DFT results

CuAl3P2S2 in P-4m2, fixed CuAl3P2Se2 cell
functional: DFT-PBEsol
bulk elastic modulus: 60 GPa

Mg2Ga2O2Se3 in P-3m1
functional: optPBE-vdW
bulk elastic modulus: 40 GPa

W4AlGeC2 in P-6m2
functional: HSEsol
bulk elastic modulus: 242 GPa

niobium dioxide in Fm-3m
functional: DFT-PBEsol
bulk elastic modulus: 286 GPa
expt.: NbO2 (tetragonal, I41/a): bulk modulus 234.55 GPa (298 K, isothermal, Hill average from single-crystal constants, ultrasonic pulse)

ScSiGe in Cmcm
functional: PET-OMat-S (machine-learned potential)
bulk elastic modulus: 79 GPa

LaAlBi2 in P6/mmm
functional: MACE-MPA-0 (machine-learned potential)
bulk elastic modulus: 48 GPa

Sc4AsTeSe3 in P1, P1 order
functional: PET-OMAD-S (machine-learned potential)
bulk elastic modulus: 60 GPa

Ca2CrN3 in P-1
functional: DFT-r2SCAN
bulk elastic modulus: 110 GPa

rock-salt ThN in Fm-3m
functional: DFT-r2SCAN
bulk elastic modulus: 186 GPa
expt.: bulk modulus 175 GPa (high-pressure X-ray diffraction)

Ti4IrRh3As4 in P-43m
functional: PET-OMAD-S+D3(BJ) (machine-learned potential)
bulk elastic modulus: 172 GPa

Co3NiCu2 in P4mm
functional: EAM (force field)
bulk elastic modulus: 149 GPa

NaTaO2 in R3m
functional: DFT-PBEsol
bulk elastic modulus: 162 GPa